DFT results

germania [R32, No. 155] | PBE | lowest optical phonon frequency at Γ (imaginary shown as negative) -72.29 cm-1 | average ε$_{∞}$ 2.476 | polarization-averaged long-wavelength refractive index 1.573 [expt.: GeO2 (P42/mnm): electronic permittivity = 4.4 (along c); GeO2 (amorphous): refractive index = 1.607 (at 589 nm)]
EuFe$_{2}$PAs [I4mm, No. 107] | PBE | net magnetic moment μ 1.36 Bohr magnetons per atom
HfVO4 [Cmmm], +2.25% uniaxial strain along [001] | PET-OMat-S (machine-learned potential) | mean atomic volume 11.6 Å³/atom
CsCl-type CoFe, -3.6% (001) biaxial strain, out-of-plane dimension fixed | PBEsol | average nearest-neighbour interatomic distance 2.366 Å | smallest first-neighbour distance of iron 2.366 Å | largest Fe–ligand distance in the first coordination shell 2.366 Å
HfNb [Cmmm] | PET-OMat-S (machine-learned potential) | heat of formation 0.12 eV atom⁻¹
Li3SiC2 [Imm2] | HSE06@PBE | calculated band gap 1.82 eV
Pb3HgTaP4 [P-43m], at 8 GPa | rev-vdW-DF2 | mean atomic volume 25.7 Å³/atom
GeSb2S4 [R3m] | r2SCAN | calculated E$_{g}$^dir 0.252 eV
GeSi$_{2}$O$_{6}$ [C2, No. 5], uniaxial strain ∥ [001]: -1% | rigid-ion Morse (force field) | mean atomic volume 13.6 Å³/atom
ordered In$_{0.6}$Ga$_{0.2}$Al$_{0.2}$P [Imm2, No. 44], under +3.6% shear between [100] and [010] | PBEsol | m$_{e}$* 0.10 m0
Cr2Tl [I4/mmm], -3% biaxial strain in the (001) plane | r2SCAN | average DOS within approximately ±0.2 eV of the Fermi level 0.766 states/eV per atom | Fermi velocity averaged over the Fermi surface 3.525 10⁵ m/s | energy relative to the unstrained structure 15.53 meV/atom | average in-plane stress (tensile positive) -5.255 GPa
aktashite (Cu$_{6}$Hg$_{3}$As$_{4}$S$_{12}$), uniaxial strain ∥ [0001]: -2% | PBEsol | orientationally averaged effective hole mass (harmonic average) 0.214 m0 | energy relative to the unstrained structure 2.134 meV/atom | uniaxial normal stress (compression negative) -1.701 GPa